Calculated properties

We ran AM05 on α-calcium metal and found that its volume is 41 Å³/atom. Measurements on it find a volume of 43.93 Å³/atom (298 K, diffraction).
We ran PET-OMAD-S (machine-learned potential) on 2H-LiNbS2 [P63/mmc] and found that its volume is 15 Å³/atom. Experiment gives it a volume of 15.49 Å³/atom (diffraction).
We ran Tersoff (force field) on hexagonal-diamond germanium (at 3 GPa) and found that its volume is 22 Å³/atom. When Ge (Fd-3m) at ambient pressure is measured, the volume is 22.64 Å³/atom (298 K, diffraction).
When Ge1 Si1 Ti1 [Fdd2] is calculated with GGA-PBEsol, the volume is 15 Å³/atom.
When antifluorite dilithium sulfide is calculated with GGA-PBE, the volume is 15 Å³/atom. Experiment gives it a volume of 15.62 Å³/atom (diffraction).
We ran LDA on hcp zirconium and found that its volume is 22 Å³/atom. When it is measured, the volume is 23.28 Å³/atom (diffraction).
We ran GGA-PBE on zinc-blende cadmium monosulfide [F-43m] (-0.75% biaxial strain in the (111) plane) and found that its volume is 26 Å³/atom. As measured, unstrained CdS (F-43m) has a volume of 24.81 Å³/atom (diffraction).
When ordered Mg0.5Zn0.5O [P3m1] is calculated with GGA-PBEsol, the volume is 12 Å³/atom.
When Au [Fm-3m] is calculated with r²SCAN, the volume is 18 Å³/atom. In experiments on it, the volume is 16.88 Å³/atom (293 K, diffraction).
When metallic silver (Ag) is calculated with optB88-vdW, the volume is 18 Å³/atom. When it is measured, the volume is 17.05 Å³/atom (293 K, diffraction).
We ran r²SCAN on Mo1 Si1 Ti1 [I4_1md] and found that its volume is 16 Å³/atom.
When bcc elemental sodium (at 6 GPa) is calculated with LDA, the volume is 24 Å³/atom. Experiment gives Na (Im-3m) at ambient pressure a volume of 37.98 Å³/atom (78 K, diffraction).
When carbon (C) [R-3m] (-3% biaxial strain in the (0001) plane) is calculated with GFN1-xTB (tight binding), the volume is 8 Å³/atom. Experimentally, unstrained C (Fd-3m) has a volume of 5.67 Å³/atom (283 K, diffraction).
When elemental rhodium (Rh) (at 5 GPa) is calculated with PET-OMAD-S (machine-learned potential), the volume is 13 Å³/atom. In the lab, Rh (Fm-3m) at ambient pressure shows a volume of 13.75 Å³/atom (diffraction).
When Ni3Sn [P63/mmc] is calculated with r²SCAN, the volume is 13 Å³/atom. As measured, Ni3Sn (P63/mmc) has a volume of 12.89 Å³/atom (diffraction).
We ran GGA-PBEsol on molybdenum (Mo) and found that its volume is 15 Å³/atom. Measurements on it find a volume of 15.59 Å³/atom (diffraction).
We ran vdW-DF-cx on Li3Sb [Fm-3m] (-1% uniaxial strain along [111]) and found that its volume is 18 Å³/atom. In experiments on unstrained Li3Sb (Fm-3m), the volume is 17.75 Å³/atom (diffraction).
When Cs2TeI6 [Fm-3m] (at 1 GPa) is calculated with LDA, the volume is 40 Å³/atom.
When RbLaO2 [R-3m] is calculated with LDA, the volume is 19 Å³/atom. As measured, it has a volume of 19.82 Å³/atom (diffraction).
When zinc-blende GaAs [F-43m] is calculated with r2SCAN+D4, the volume is 22 Å³/atom. Measurements on GaAs (F-43m) find a volume of 22.59 Å³/atom (diffraction).
When cassiterite (tin(IV) oxide) (started as Pnnm) is calculated with GGA-PBEsol, the volume is 12 Å³/atom. When it is measured, the volume is 11.91 Å³/atom (diffraction).
We ran r²SCAN on hexagonal close-packed lutecium and found that its volume is 29 Å³/atom. Experiment gives it a volume of 29.69 Å³/atom (diffraction).
We ran LDA on Be5Pt [F-43m] and found that its volume is 9 Å³/atom.
We ran GGA-PBEsol on Ag1 Ir1 Mo1 W1 [Pmm2] and found that its volume is 15 Å³/atom.
We ran LDA on S1 Te1 W1 [F-43m] and found that its volume is 21 Å³/atom.
When NiIn2 [I4/mcm] is calculated with LDA, the volume is 18 Å³/atom.
When Ga4PAs3 [P-43m] is calculated with r²SCAN, the volume is 22 Å³/atom.
We ran PET-OMAD-S (machine-learned potential) on ordered Al0.25Sc0.25In0.5N [R-3m] and found that its volume is 11 Å³/atom.
We ran GFN1-xTB (tight binding) on zinc-blende AlAs [F-43m] (+1.6% uniaxial strain along [001]) and found that its volume is 22 Å³/atom. In experiments on unstrained AlAs (F-43m), the volume is 22.67 Å³/atom (diffraction).
We ran GGA-PBE on Ag2 Na1 [Fd-3m] (+0.5% biaxial strain in the (001) plane) and found that its volume is 22 Å³/atom. Experiment gives unstrained Ag2 Na1 (Fd-3m) a volume of 20.72 Å³/atom (diffraction).
When Be5 Pd1 [F-43m] is calculated with PET-OMAD-S (machine-learned potential), the volume is 9 Å³/atom.
When alpha-dilithium oxide (-2% biaxial strain in the (001) plane) is calculated with PET-OMAD-S (machine-learned potential), the volume is 8 Å³/atom. Experiment gives unstrained Li2O (Fm-3m) a volume of 8.26 Å³/atom (diffraction).